Simulation summary

Crystal, Symmetry, System, Functional, Remark, Result, measured
Zr₃SnO₈, No. 148, -, revPBE, -, calculated Eg 3.4 eV, -
15R-zinc sulphide, -, -1.2% strain applied along the [11-20] axis, PET-OMat-S (machine-learned potential), -, volume 20 Å³/atom, "unstrained ZnS (15-layer polytype, R3m): volume = 19.85 Å³/atom (diffraction)"
Co₂PdSi₆, No. 164, -, GGA-PBEsol, -, formation energy -0.5 eV/atom, -
CdAgCu2, P4/mmm, -, revPBE, doubtful: it includes the strain energy of another functional's geometry, formation energy 0.1 eV/atom, -
TaWAs₂, No. 25, -, r2SCAN+SOC, -, DOS near EF (about ±0.2 eV) 0.398 states/eV per atom; avg. Fermi velocity vF 4.146 10⁵ m/s, -
LuInGa₂O₆, No. 146, +1.6% biaxial strain parallel to (0001), PET-MAD-S 1.6 (machine-learned potential), -, energy relative to the unstrained structure 6.755 meV atom⁻¹; mean in-plane stress (negative in compression) 5.863 GPa, -
Zn₄Te₃O, No. 8, -, GGA-PBEsol, -, mean distance d_avg of the 4 nearest atoms from the Te site 2.704 angstrom, -
Al₃P₂As, No. 156, -, r²SCAN, -, formation energy -0.7 eV/atom, -
InAlPAs, No. 6, -, LDA, doubtful, electron effective mass 0.29 mₑ, -
MnFeCo6, P4/mmm, -, GGA-PBE, -, calculated Eg 0.0 eV, -
ZnTiCo₆C₂, No. 123, -, GGA-PBEsol, -, G_Hill 118.6 GPa; isotropic Young's modulus in the Voigt–Reuss–Hill (VRH) scheme 308.3 GPa; elastic constant C11 486.9 GPa; elastic constant C12 144.8 GPa; elastic constant C13 145.5 GPa; elastic constant C33 467.8 GPa, -
In2Ga3Sb5, R3m, -, r²SCAN, -, volume 31 Å³/atom, -